Relaxed structures from a DFT study of interstitial N in InAs (F-43m)

They can include metastable forms and reference structures, such as a clean host or a free molecule. Learned potentials proposed many of the starting structures, and made any amorphous part.

A periodic cell (As27In27N, atomic moments summing to 0.7 μB), relaxed in r2SCAN+rVV10 with forces of up to 0.17 eV/Å left:
55
Lattice="9.1235 0 -9.1235 0 9.1235 -9.1235 9.1235 9.1235 0" pbc="T T T"
As 10.606 10.61 -16.762
As 13.659 13.673 -16.737
As 16.713 16.693 -16.73
In 9.125 6.107 -15.172
In 6.132 9.086 -15.151
In 15.215 12.198 -15.214
As 13.723 10.538 -13.864
As 10.505 13.758 -13.839
As 10.704 7.59 -13.718
As 7.617 10.664 -13.681
As 16.738 13.69 -13.681
As 13.711 16.699 -13.663
In 12.094 12.117 -12.657
In 9.304 9.24 -12.242
In 6.071 12.142 -12.152
In 12.154 18.208 -12.172
In 6.137 6.091 -12.11
In 15.115 9.111 -12.142
In 9.068 15.166 -12.133
N 10.761 10.714 -11.663
As 13.584 13.561 -10.864
As 10.623 4.527 -10.658
As 7.739 7.708 -10.688
As 16.686 10.61 -10.672
As 10.617 16.684 -10.664
As 13.568 7.637 -10.597
As 4.54 10.611 -10.647
As 7.567 13.641 -10.59
As 11.163 11.277 -9.971
In 9.086 6.043 -9.152
In 6.061 9.061 -9.167
In 15.071 12.115 -9.221
In 12.107 15.034 -9.247
In 15.146 6.101 -9.136
In 12.094 9.057 -8.9
In 8.937 12.144 -8.903
As 7.49 4.523 -7.719
As 4.524 7.459 -7.75
As 10.538 7.518 -7.532
As 7.493 10.527 -7.518
As 13.736 10.6 -7.519
As 10.613 13.685 -7.546
In 9.031 3.034 -6.19
In 3.051 9.025 -6.235
In 6.04 6.044 -6.123
In 12.187 6.104 -6.086
In 12.155 12.134 -6.074
In 9.055 9.056 -5.99
As 4.553 4.528 -4.553
As 10.626 10.597 -4.563
As 7.498 7.532 -4.513
In 9.105 12.127 -3.057
In 3.038 6.051 -3.038
In 3.019 3.015 -0.004
In 9.086 9.088 -0.028

A periodic cell (As27In27N, atomic moments summing to 0.6 μB), relaxed in r2SCAN+rVV10 with forces of up to 0.19 eV/Å left:
55
Lattice="9.1235 0 -9.1235 0 9.1235 -9.1235 9.1235 9.1235 0" pbc="T T T"
As 13.636 13.692 -16.776
As 16.662 16.753 -16.786
As 10.732 10.556 -16.637
In 17.967 15.062 -15.278
In 9.18 12.161 -15.232
As 7.584 10.688 -13.739
As 16.555 13.571 -13.689
As 10.644 13.719 -13.697
As 13.662 16.743 -13.71
As 13.693 10.69 -13.597
As 10.082 7.324 -13.456
In 9.152 3.121 -12.19
In 6.102 12.15 -12.156
In 15.16 15.218 -12.178
In 15.285 9.204 -12.126
In 9.055 9.3 -12.097
In 12.163 12.253 -12.137
As 10.77 4.661 -10.791
As 7.588 7.622 -10.694
As 4.546 10.654 -10.657
As 7.601 13.705 -10.66
As 10.648 16.741 -10.652
As 13.709 7.699 -10.646
As 10.65 10.728 -10.617
As 16.814 10.703 -10.608
As 13.679 13.728 -10.594
In 12.1 3.037 -9.154
In 9.198 6.119 -9.249
In 6.082 9.111 -9.183
In 6.117 3.08 -9.119
In 3.014 6.127 -9.083
In 0.048 9.138 -9.09
In 12.152 9.173 -9.12
In 9.109 12.22 -9.092
As 7.727 4.576 -7.675
As 4.655 7.577 -7.65
As 10.626 7.637 -7.636
As 7.566 10.65 -7.643
As 13.686 10.689 -7.621
As 10.608 13.733 -7.563
In 3.028 3.072 -6.088
In 6.184 6.064 -6.147
In 12.148 6.113 -6.119
In 15.181 9.143 -6.099
In 9.101 9.159 -6.107
In 5.976 12.114 -6.146
In 3.282 9.075 -6.021
N 2.658 7.342 -4.977
As 4.695 4.496 -4.648
As 7.597 7.636 -4.571
As 10.627 10.668 -4.586
In 3.335 6.177 -3.226
In 9.118 6.118 -3.055
In 12.153 9.151 -3.064
In 6.04 6.085 -0.048

A periodic cell (As64In64N, atomic moments summing to 0.5 μB), relaxed in r2SCAN+rVV10 with forces of up to 0.32 eV/Å left:
129
Lattice="-12.1647 0 12.1647 0 12.1647 12.1647 -12.1647 12.1647 0" pbc="T T T"
In -9.118 9.12 0.008
In -12.156 12.157 0.025
In -6.037 3.031 3.047
In -9.113 6.094 3.064
In -12.118 9.101 3.097
In -15.182 12.15 3.055
In -9.142 12.094 3.107
As -4.463 4.532 4.524
As -7.498 7.567 4.519
As -13.632 13.657 4.561
As -10.568 10.507 4.706
In -5.996 6.042 6.035
In -9.115 3.032 6.095
In -12.125 12.126 6.091
In -15.148 15.184 6.079
In -8.886 9.01 6.192
N -9.553 7.401 7.383
As -7.47 4.481 7.547
As -4.547 7.601 7.603
As -13.766 10.707 7.587
As -16.716 13.685 7.574
As -10.643 13.692 7.605
As -13.665 16.731 7.608
As -7.541 10.684 7.663
As -11.323 7.423 7.783
In -8.832 6.162 8.985
In -12.129 3.083 9.106
In -18.251 9.129 9.135
In -21.283 12.159 9.125
In -15.253 12.198 9.14
In -9.11 12.202 9.127
In -18.189 15.174 9.138
In -12.157 15.21 9.139
In -6.079 15.202 9.134
In -9.122 18.245 9.129
In -15.19 18.253 9.127
In -6.005 9.159 9.152
In -12.338 9.316 9.268
As -10.557 4.696 10.49
As -19.779 13.707 10.633
As -13.682 13.683 10.647
As -13.768 7.625 10.677
As -7.539 7.667 10.677
As -16.763 10.67 10.664
As -10.62 10.69 10.668
As -4.479 10.661 10.675
As -7.587 13.688 10.669
As -16.699 16.723 10.653
As -10.628 16.72 10.661
As -13.661 19.761 10.655
In -9.166 3.089 12.1
In -12.13 6.111 12.077
In -15.175 3.035 12.166
In -15.269 9.133 12.195
In -9.13 9.128 12.177
In -18.291 12.19 12.183
In -12.158 12.189 12.187
In -6.043 12.161 12.16
In -15.191 15.197 12.18
In -9.111 15.201 12.188
In -18.241 18.236 12.156
In -12.156 18.235 12.18
In -6.103 18.225 12.177
In -15.161 21.279 12.198
As -13.609 4.56 13.638
As -16.721 7.569 13.691
As -10.652 7.604 13.67
As -19.769 10.633 13.707
As -13.685 10.643 13.673
As -7.587 10.652 13.668
As -22.761 13.664 13.685
As -16.732 13.686 13.688
As -10.64 13.695 13.709
As -4.523 13.674 13.689
As -19.785 16.728 13.655
As -13.675 16.716 13.7
As -7.599 16.71 13.721
As -16.743 19.771 13.668
As -10.633 19.76 13.698
As -13.639 22.786 13.73
In -15.129 6.069 15.168
In -9.124 6.083 15.188
In -18.198 9.121 15.184
In -12.159 9.137 15.198
In -6.084 9.128 15.198
In -15.183 12.175 15.196
In -9.097 12.166 15.197
In -24.296 15.183 15.183
In -18.282 15.197 15.181
In -12.137 15.226 15.237
In -15.265 18.219 15.162
As -13.664 7.608 16.724
As -10.624 10.649 16.713
As -16.701 10.651 16.716
As -19.775 13.671 16.728
As -13.678 13.692 16.726
As -7.592 13.692 16.721
As -22.798 16.723 16.716
As -16.761 16.704 16.712
As -19.771 19.767 16.71
As -13.775 19.766 16.659
As -16.732 22.809 16.726
As -10.637 16.753 16.77
In -12.435 18.084 18.139
In -15.197 9.124 18.246
In -9.122 9.119 18.239
In -18.24 12.155 18.229
In -12.155 12.163 18.234
In -6.092 12.16 18.243
In -15.294 15.125 18.231
In -21.281 15.207 18.247
In -24.313 18.244 18.24
In -18.265 18.235 18.232
In -15.234 21.271 18.254
As -13.661 10.638 19.761
As -16.752 13.635 19.794
As -10.638 13.68 19.768
As -13.825 16.614 19.78
As -19.766 16.72 19.777
As -22.801 19.764 19.767
As -16.753 19.757 19.768
As -19.769 22.803 19.766
In -15.147 12.178 21.296
In -15.242 18.241 21.295
In -24.311 21.286 21.293
As -13.628 13.704 22.813
As -16.732 16.71 22.832
As -19.766 19.763 22.818
As -22.802 22.808 22.819

A periodic cell (As27In27N, charge +1, atomic moments summing to 1.2 μB), relaxed in r2SCAN+rVV10 with forces of up to 0.33 eV/Å left:
55
Lattice="9.1235 0 -9.1235 0 9.1235 -9.1235 9.1235 9.1235 0" pbc="T T T"
As 13.669 13.685 -16.763
As 16.678 16.787 -16.805
As 10.712 10.561 -16.661
In 9.185 12.172 -15.247
N 11.618 7.499 -13.85
As 7.544 10.718 -13.779
As 16.622 13.608 -13.705
As 10.654 13.705 -13.71
As 13.672 16.736 -13.72
As 13.7 10.644 -13.635
As 9.93 7.31 -13.269
In 12.177 12.221 -12.183
In 15.181 15.226 -12.199
In 8.873 9.429 -11.978
As 10.758 4.647 -10.763
As 4.545 10.655 -10.661
As 7.62 13.695 -10.673
As 10.657 16.736 -10.673
As 7.542 7.621 -10.634
As 13.748 7.692 -10.64
As 10.675 10.71 -10.628
As 16.814 10.708 -10.645
As 13.698 13.703 -10.649
In 3.052 6.115 -9.152
In 9.2 6.124 -9.226
In 12.131 3.037 -9.137
In 6.121 3.074 -9.148
In 12.156 9.139 -9.124
In 0.056 9.151 -9.142
In 6.048 9.15 -9.121
In 9.129 12.217 -9.106
As 7.72 4.564 -7.693
As 13.685 10.688 -7.652
As 4.632 7.552 -7.631
As 10.645 7.62 -7.627
As 7.604 10.652 -7.632
As 10.66 13.733 -7.599
In 6.21 6.059 -6.151
In 8.881 15.077 -6.243
In 12.167 6.093 -6.118
In 3.226 9.059 -6.061
In 9.125 9.144 -6.107
In 15.157 9.137 -6.118
In 6.016 12.116 -6.135
In 12.156 12.166 -6.103
As 4.668 4.521 -4.674
As 7.62 7.621 -4.582
As 10.648 10.655 -4.589
In 0.055 3.108 -3.081
In 3.338 6.128 -3.145
In 9.136 6.104 -3.068
In 12.169 9.14 -3.071
In 6.072 3.06 -3.034
In 6.18 9.183 -3.029
In 6.071 6.064 -0.041

A periodic cell (As64In64N, charge +1, atomic moments summing to 1.2 μB), relaxed in r2SCAN+rVV10 with forces of up to 0.23 eV/Å left:
129
Lattice="-12.1647 0 12.1647 0 12.1647 12.1647 -12.1647 12.1647 0" pbc="T T T"
In -6.062 3.039 3.039
In -15.191 12.162 3.044
In -12.128 9.122 3.052
In -9.136 12.114 3.087
As -4.488 4.533 4.525
As -7.527 7.549 4.524
As -13.644 13.666 4.553
As -10.599 10.535 4.672
In -5.992 6.052 6.043
In -8.925 9.049 6.131
In -3.032 9.122 6.088
In -12.124 12.158 6.087
In -6.088 12.157 6.078
In -15.162 15.187 6.077
As -7.496 4.489 7.529
N -9.626 7.541 7.537
As -4.544 7.597 7.608
As -13.763 10.711 7.571
As -16.729 13.692 7.577
As -10.646 13.701 7.613
As -13.677 16.729 7.603
As -7.559 10.661 7.662
As -11.354 7.331 7.924
In -12.122 3.073 9.113
In -8.815 6.111 9.058
In -21.283 12.159 9.126
In -15.259 12.208 9.147
In -9.124 12.193 9.123
In -18.213 15.175 9.144
In -12.172 15.216 9.136
In -6.096 15.206 9.132
In -15.192 18.245 9.131
In -9.13 18.246 9.129
In -6.001 9.154 9.151
In -12.432 9.368 9.346
As -10.565 4.672 10.528
As -19.779 13.692 10.646
As -16.717 16.726 10.649
As -13.672 19.764 10.648
As -13.781 7.597 10.713
As -7.526 7.665 10.69
As -16.756 10.656 10.655
As -10.63 10.681 10.68
As -4.496 10.672 10.67
As -13.689 13.688 10.652
As -7.6 13.684 10.663
As -10.641 16.722 10.654
In -9.149 3.073 12.127
In -12.117 6.101 12.118
In -15.188 3.044 12.162
In -21.286 9.123 12.161
In -15.282 9.144 12.22
In -9.133 9.117 12.193
In -24.315 12.174 12.168
In -18.276 12.175 12.182
In -12.179 12.193 12.202
In -6.059 12.169 12.167
In -15.212 15.201 12.18
In -9.127 15.203 12.175
In -18.233 18.23 12.183
In -12.167 18.238 12.169
In -6.098 18.238 12.169
In -15.169 21.286 12.185
As -13.633 4.566 13.642
As -16.739 7.568 13.706
As -10.649 7.604 13.697
As -19.775 10.633 13.698
As -13.695 10.641 13.691
As -7.598 10.655 13.676
As -22.778 13.671 13.69
As -16.735 13.681 13.692
As -10.64 13.692 13.706
As -4.54 13.688 13.687
As -19.783 16.722 13.675
As -13.689 16.723 13.694
As -7.603 16.714 13.695
As -16.736 19.783 13.675
As -10.641 19.763 13.68
As -13.651 22.813 13.703
In -15.149 6.073 15.179
In -18.224 9.129 15.196
In -12.171 9.129 15.215
In -6.095 9.127 15.204
In -15.211 12.164 15.211
In -9.117 12.159 15.208
In -24.308 15.2 15.187
In -18.277 15.19 15.195
In -12.175 15.201 15.214
In -21.288 18.242 15.207
In -15.259 18.226 15.172
In -9.122 18.253 15.193
As -13.677 7.601 16.731
As -16.722 10.64 16.735
As -10.64 10.645 16.724
As -19.781 13.672 16.734
As -13.694 13.681 16.733
As -7.601 13.694 16.715
As -22.809 16.725 16.725
As -16.759 16.713 16.718
As -10.636 16.727 16.729
As -19.778 19.772 16.721
As -13.763 19.803 16.67
As -16.74 22.821 16.717
In -12.438 18.057 18.063
In -9.131 9.122 18.25
In -12.167 12.158 18.244
In -6.098 12.168 18.242
In -15.29 15.142 18.229
In -21.29 15.21 18.246
In -24.321 18.246 18.248
In -18.274 18.238 18.238
In -9.133 15.18 18.253
In -15.262 21.284 18.255
As -13.674 10.638 19.771
As -16.756 13.651 19.796
As -10.645 13.673 19.769
As -13.791 16.642 19.785
As -19.778 16.723 19.775
As -22.808 19.764 19.769
As -16.764 19.763 19.767
As -19.772 22.81 19.762
In -15.159 12.186 21.293
In -15.254 18.249 21.286
In -24.318 21.286 21.292
In -18.266 21.295 21.296
As -13.642 13.717 22.805
As -16.737 16.718 22.822
As -19.77 19.762 22.812
As -22.806 22.81 22.811

A periodic cell (As27In27N, charge +1, net moment 2 μB), relaxed in HSE06 with forces of up to 0.15 eV/Å left:
55
Lattice="9.1235 0 -9.1235 0 9.1235 -9.1235 9.1235 9.1235 0" pbc="T T T"
As 13.666 13.686 -16.764
As 16.68 16.78 -16.798
As 10.719 10.572 -16.674
In 9.189 12.17 -15.243
N 11.624 7.538 -13.823
As 7.558 10.715 -13.762
As 16.638 13.62 -13.691
As 10.653 13.71 -13.709
As 13.663 16.741 -13.716
As 13.709 10.649 -13.643
As 9.936 7.347 -13.322
In 12.169 12.209 -12.19
In 15.168 15.225 -12.2
In 8.865 9.419 -11.944
As 10.745 4.654 -10.771
As 4.554 10.662 -10.666
As 7.614 13.701 -10.667
As 13.693 13.693 -10.654
As 10.655 16.742 -10.669
As 7.541 7.606 -10.628
As 13.748 7.687 -10.645
As 10.674 10.71 -10.616
As 16.806 10.696 -10.647
In 12.135 3.047 -9.156
In 6.122 3.069 -9.151
In 9.199 6.113 -9.213
In 12.168 15.229 -9.159
In 0.052 9.148 -9.133
In 6.048 9.147 -9.125
In 12.169 9.138 -9.122
In 9.115 12.207 -9.108
As 7.708 4.559 -7.681
As 4.628 7.547 -7.64
As 10.648 7.622 -7.63
As 7.595 10.654 -7.627
As 13.7 10.681 -7.645
As 10.661 13.712 -7.61
In 8.878 15.045 -6.263
In 6.208 6.068 -6.15
In 12.165 6.094 -6.121
In 3.23 9.063 -6.072
In 9.13 9.146 -6.112
In 15.168 9.134 -6.104
In 6.026 12.133 -6.125
In 12.168 12.162 -6.103
As 4.662 4.533 -4.673
As 7.633 7.622 -4.585
As 10.651 10.658 -4.592
In 3.042 0.024 -3.065
In 0.054 3.093 -3.074
In 3.322 6.13 -3.146
In 9.137 6.101 -3.061
In 6.076 3.066 -3.044
In 6.177 9.175 -3.038
In 6.065 6.071 -0.037

A periodic cell (As27In27N, net moment 1 μB), relaxed in HSE06 with forces of up to 0.16 eV/Å left:
55
Lattice="9.1235 0 -9.1235 0 9.1235 -9.1235 9.1235 9.1235 0" pbc="T T T"
As 10.643 10.759 -16.826
As 13.712 13.678 -16.774
As 16.758 16.741 -16.768
In 12.152 9.233 -15.309
As 10.601 7.72 -13.819
As 7.66 10.619 -13.75
As 13.712 10.651 -13.722
As 10.672 13.689 -13.72
As 16.755 13.681 -13.723
As 13.706 16.707 -13.722
In 12.294 6.423 -12.342
In 9.135 9.129 -12.192
In 15.291 9.229 -12.154
In 12.195 12.168 -12.2
In 9.17 15.205 -12.186
In 15.239 15.205 -12.199
In 12.188 18.217 -12.197
In 6.239 12.012 -12.071
As 10.784 4.704 -10.814
As 7.64 7.585 -10.676
As 10.666 10.642 -10.685
As 7.647 13.686 -10.661
As 13.705 13.691 -10.677
As 10.663 16.724 -10.651
As 13.794 7.683 -10.641
As 4.584 10.58 -10.647
As 16.802 10.754 -10.642
In 9.15 6.024 -9.174
In 6.115 9.094 -9.158
In 12.172 9.105 -9.171
In 6.11 3.098 -9.112
In 3.07 6.078 -9.145
In 9.153 12.15 -9.147
In 6.118 15.204 -9.144
As 10.656 7.571 -7.661
As 4.53 7.673 -7.668
As 13.717 10.594 -7.683
As 7.622 10.629 -7.644
As 10.659 13.672 -7.634
As 7.526 4.666 -7.54
In 12.02 11.941 -6.232
In 9.114 3.104 -6.134
In 12.19 6.079 -6.131
In 9.109 9.06 -6.146
In 15.218 9.111 -6.11
In 6.112 12.163 -6.121
In 9.136 15.2 -6.123
In 6.007 6.308 -6.014
N 4.476 5.666 -4.732
As 10.581 10.531 -4.588
As 7.652 7.649 -4.519
As 4.314 3.935 -4.36
In 0.097 3.1 -3.079
In 3.07 3.111 -0.129
In 0.027 0.034 -0.033

A periodic cell (As27In27N, charge -3), relaxed in HSE06 with forces of up to 0.19 eV/Å left:
55
Lattice="9.1235 0 -9.1235 0 9.1235 -9.1235 9.1235 9.1235 0" pbc="T T T"
As 13.698 13.688 -16.902
As 10.648 10.65 -16.721
As 16.724 16.721 -16.723
In 14.947 12.428 -14.944
In 12.441 14.951 -14.939
As 10.624 7.624 -13.662
As 13.684 10.476 -13.681
As 7.634 10.623 -13.658
As 10.473 13.696 -13.675
N 13.686 13.679 -13.687
As 16.902 13.689 -13.696
As 13.687 16.919 -13.69
In 12.427 12.435 -12.422
In 14.936 14.95 -12.437
In 12.16 6.088 -12.157
In 6.093 12.155 -12.155
In 9.114 9.106 -12.029
As 7.469 7.466 -10.779
As 10.738 10.727 -10.743
As 10.647 16.722 -10.651
As 10.623 4.587 -10.621
As 13.662 7.623 -10.622
As 4.59 10.62 -10.615
As 16.723 10.65 -10.65
As 7.632 13.649 -10.615
As 13.677 13.694 -10.467
In 6.085 3.042 -9.075
In 3.029 6.087 -9.063
In 9.121 6.228 -9.126
In 6.219 9.106 -9.133
In 12.028 9.108 -9.117
In 9.122 12.015 -9.123
As 7.625 4.588 -7.626
As 4.583 7.624 -7.624
As 13.655 10.621 -7.635
As 10.614 13.648 -7.635
As 10.768 7.474 -7.478
As 7.506 10.724 -7.506
In 9.131 9.106 -6.215
In 6.093 0.071 -6.093
In 9.079 3.045 -6.082
In 0.063 6.085 -6.093
In 6.088 6.088 -6.088
In 3.037 9.08 -6.085
In 12.155 12.155 -6.093
As 4.561 4.553 -4.562
As 7.621 7.624 -4.584
As 10.615 10.62 -4.593
In 3.035 0.067 -3.036
In 0.052 3.041 -3.04
In 9.063 6.086 -3.03
In 6.087 9.079 -3.034
In 6.095 6.086 -0.059
In 0.001 0.001 0
In 3.04 3.04 -0.046

A periodic cell (As27In27N, charge -1), relaxed in HSE06 with forces of up to 0.18 eV/Å left:
55
Lattice="9.1235 0 -9.1235 0 9.1235 -9.1235 9.1235 9.1235 0" pbc="T T T"
As 16.978 16.656 -16.9
As 10.749 10.676 -16.741
As 13.734 13.674 -16.741
In 6.381 9.134 -15.47
In 9.224 12.203 -15.224
In 15.278 12.226 -15.121
In 18.122 15.082 -15.078
As 13.9 16.801 -14.066
As 7.66 10.67 -13.758
As 10.605 7.564 -13.708
As 13.706 10.625 -13.678
As 10.724 13.72 -13.698
As 16.481 13.857 -13.472
In 18.15 12.243 -12.277
In 9.019 9.041 -12.197
In 12.122 12.091 -12.163
In 9.162 15.156 -12.125
In 14.217 15.65 -11.757
N 12.28 16.647 -11.514
As 10.596 4.553 -10.686
As 7.4 7.53 -10.74
As 13.704 7.565 -10.672
As 10.576 10.551 -10.678
As 16.835 10.586 -10.673
As 4.594 10.701 -10.701
As 7.626 13.635 -10.645
As 13.575 13.5 -10.481
As 10.822 16.366 -10.491
In 9.018 6.087 -9.22
In 0.277 9.119 -9.246
In 12.171 9.09 -9.163
In 6.189 2.962 -9.135
In 6.028 9.108 -9.148
In 9.077 12.056 -9.116
In 6.123 15.194 -9.138
In 12.093 14.883 -8.788
As 10.594 7.567 -7.694
As 13.738 10.586 -7.654
As 7.622 4.542 -7.604
As 4.531 7.533 -7.593
As 7.522 10.598 -7.577
As 10.502 13.447 -7.392
In 12.191 6.124 -6.166
In 6.092 6.062 -6.076
In 3.057 9.09 -6.062
In 9.105 9.072 -6.128
In 12.203 12.022 -6.04
As 4.552 4.53 -4.58
As 10.569 10.607 -4.568
As 7.639 7.546 -4.543
In 3.344 0.167 -3.426
In 6.129 3.052 -3.077
In 3.019 6.065 -3.059
In 6.118 9.103 -3.042
In 3.084 3.104 -0.059

A periodic cell (As27In27N, charge -2, net moment 1 μB), relaxed in HSE06 with forces of up to 0.24 eV/Å left:
55
Lattice="9.1235 0 -9.1235 0 9.1235 -9.1235 9.1235 9.1235 0" pbc="T T T"
As 13.703 13.69 -16.84
As 10.652 10.644 -16.718
As 16.721 16.739 -16.721
In 14.979 12.318 -14.98
In 12.423 15.024 -14.956
As 10.615 7.598 -13.663
As 13.687 10.436 -13.683
As 7.643 10.643 -13.66
As 10.541 13.691 -13.668
N 13.687 13.691 -13.684
As 16.834 13.69 -13.702
As 13.686 16.951 -13.687
In 12.397 12.319 -12.386
In 14.952 15.023 -12.413
In 6.09 12.159 -12.157
In 9.116 9.109 -12.057
As 7.486 7.493 -10.762
As 16.718 10.644 -10.653
As 10.726 10.715 -10.728
As 10.651 16.739 -10.65
As 10.617 4.585 -10.62
As 13.662 7.597 -10.616
As 4.588 10.642 -10.607
As 7.626 13.658 -10.624
As 13.669 13.691 -10.527
In 9.124 0.009 -9.124
In 6.089 3.048 -9.097
In 3.017 6.085 -9.088
In 9.122 6.222 -9.126
In 6.191 9.11 -9.133
In 12.057 9.11 -9.117
In 9.123 12.051 -9.125
As 7.63 4.585 -7.627
As 4.585 7.6 -7.631
As 13.657 10.64 -7.643
As 10.62 13.657 -7.627
As 10.753 7.498 -7.493
As 7.52 10.715 -7.522
In 9.129 9.109 -6.19
In 6.1 0.097 -6.098
In 9.105 3.051 -6.085
In 0.032 6.084 -6.106
In 6.088 6.074 -6.087
In 3.021 9.047 -6.101
In 12.156 12.158 -6.091
As 4.56 4.55 -4.564
As 7.632 7.596 -4.584
As 10.603 10.641 -4.591
In 3.024 0.096 -3.027
In 0.023 3.049 -3.038
In 3.036 6.073 -3.036
In 9.095 6.084 -3.018
In 6.105 9.043 -3.019
In 3.036 3.049 -0.023
In 6.108 6.085 -0.033

A periodic cell (As27In27N, charge +1), relaxed in HSE06 with forces of up to 0.18 eV/Å left:
55
Lattice="9.1235 0 -9.1235 0 9.1235 -9.1235 9.1235 9.1235 0" pbc="T T T"
As 13.663 13.695 -16.764
As 16.685 16.763 -16.771
As 10.743 10.585 -16.668
In 9.185 12.151 -15.23
N 11.673 7.557 -13.86
As 7.558 10.698 -13.741
As 16.601 13.592 -13.666
As 10.645 13.708 -13.704
As 13.661 16.738 -13.705
As 9.97 7.492 -13.648
As 13.734 10.694 -13.607
In 12.157 12.225 -12.166
In 15.152 15.218 -12.18
In 8.93 9.32 -12.003
As 10.701 4.69 -10.792
As 4.546 10.675 -10.665
As 7.618 13.697 -10.664
As 10.651 16.739 -10.663
As 7.536 7.601 -10.632
As 13.742 7.692 -10.637
As 10.67 10.68 -10.637
As 16.814 10.682 -10.616
As 13.683 13.696 -10.622
In 12.13 3.081 -9.173
In 9.167 6.12 -9.186
In 6.122 3.065 -9.138
In 3.03 6.114 -9.135
In 0.066 9.137 -9.099
In 12.164 9.144 -9.111
In 6.055 9.155 -9.139
In 9.124 12.179 -9.131
As 7.7 4.551 -7.656
As 4.632 7.561 -7.643
As 10.644 7.62 -7.621
As 7.6 10.648 -7.629
As 13.703 10.672 -7.634
As 10.657 13.679 -7.621
In 8.866 14.955 -6.252
In 6.188 6.07 -6.142
In 12.16 6.094 -6.109
In 3.314 9.113 -6.05
In 9.125 9.142 -6.101
In 15.171 9.131 -6.091
In 6.024 12.129 -6.143
In 12.171 12.157 -6.096
As 4.646 4.539 -4.658
As 7.621 7.62 -4.58
As 10.649 10.654 -4.586
In 3.301 6.157 -3.154
In 3.042 0.023 -3.053
In 0.037 3.073 -3.07
In 9.131 6.104 -3.058
In 6.078 3.072 -3.045
In 6.182 9.177 -3.024
In 6.069 6.072 -0.043

A periodic cell (As27In27N, charge +1, net moment 2 μB), relaxed in DD-RSH-CAM with forces of up to 0.11 eV/Å left:
55
Lattice="9.1235 0 -9.1235 0 9.1235 -9.1235 9.1235 9.1235 0" pbc="T T T"
As 13.66 13.683 -16.766
As 16.677 16.777 -16.798
As 10.713 10.568 -16.67
In 9.186 12.169 -15.24
N 11.648 7.543 -13.824
As 7.556 10.713 -13.764
As 16.629 13.616 -13.697
As 10.652 13.71 -13.709
As 13.663 16.741 -13.716
As 13.703 10.646 -13.637
As 9.962 7.347 -13.316
In 12.166 12.212 -12.187
In 15.17 15.223 -12.202
In 8.888 9.415 -11.957
As 10.743 4.653 -10.772
As 4.549 10.662 -10.665
As 7.614 13.701 -10.669
As 13.694 13.694 -10.653
As 10.655 16.742 -10.671
As 7.543 7.609 -10.638
As 13.746 7.688 -10.645
As 10.676 10.719 -10.608
As 16.81 10.7 -10.644
In 12.126 3.043 -9.154
In 9.197 6.119 -9.221
In 12.164 15.227 -9.161
In 6.121 3.069 -9.149
In 0.048 9.142 -9.132
In 6.048 9.145 -9.129
In 12.166 9.138 -9.121
In 9.114 12.214 -9.101
As 7.713 4.56 -7.686
As 4.628 7.542 -7.642
As 10.646 7.621 -7.63
As 7.593 10.651 -7.628
As 13.7 10.681 -7.646
As 10.661 13.72 -7.602
In 6.212 6.065 -6.151
In 8.891 15.063 -6.24
In 12.165 6.094 -6.121
In 3.232 9.07 -6.083
In 9.128 9.145 -6.112
In 15.168 9.132 -6.106
In 6.018 12.126 -6.129
In 12.164 12.16 -6.106
As 4.66 4.532 -4.677
As 7.628 7.622 -4.584
As 10.648 10.657 -4.592
In 3.043 0.023 -3.066
In 0.049 3.097 -3.08
In 3.319 6.123 -3.139
In 9.135 6.102 -3.062
In 6.075 3.064 -3.043
In 6.18 9.177 -3.034
In 6.064 6.067 -0.038

A periodic cell (As27In27N, net moment 1 μB), relaxed in DD-RSH-CAM with forces of up to 0.19 eV/Å left:
55
Lattice="9.1235 0 -9.1235 0 9.1235 -9.1235 9.1235 9.1235 0" pbc="T T T"
As 10.644 10.767 -16.832
As 13.713 13.676 -16.773
As 16.759 16.74 -16.77
In 12.149 9.236 -15.313
As 10.595 7.724 -13.824
As 7.658 10.62 -13.754
As 13.713 10.644 -13.722
As 10.674 13.688 -13.719
As 16.754 13.678 -13.724
As 13.707 16.707 -13.722
In 12.294 6.433 -12.343
In 9.132 9.13 -12.189
In 12.197 12.166 -12.202
In 9.174 15.202 -12.182
In 15.24 15.204 -12.2
In 12.189 18.216 -12.197
In 15.297 9.233 -12.15
In 6.233 12.021 -12.081
As 10.793 4.711 -10.822
As 7.642 7.58 -10.673
As 10.668 10.642 -10.686
As 7.648 13.684 -10.661
As 13.706 13.69 -10.678
As 13.8 7.686 -10.637
As 4.587 10.578 -10.65
As 16.808 10.762 -10.638
As 10.666 16.723 -10.648
In 9.151 6.014 -9.175
In 6.116 9.089 -9.156
In 12.17 9.106 -9.169
In 6.109 3.1 -9.109
In 3.071 6.074 -9.143
In 9.153 12.148 -9.147
In 6.119 15.2 -9.144
As 10.655 7.567 -7.663
As 4.529 7.669 -7.665
As 13.719 10.597 -7.681
As 7.621 10.627 -7.643
As 10.66 13.671 -7.634
As 7.524 4.669 -7.535
In 12.019 11.942 -6.226
In 9.115 3.105 -6.133
In 12.191 6.078 -6.132
In 9.103 9.052 -6.148
In 15.218 9.11 -6.112
In 6.11 12.159 -6.121
In 9.135 15.197 -6.124
In 6.005 6.3 -6.007
N 4.463 5.679 -4.738
As 10.577 10.523 -4.588
As 7.65 7.643 -4.512
As 4.3 3.958 -4.353
In 0.104 3.102 -3.082
In 3.074 3.113 -0.137
In 0.028 0.033 -0.033
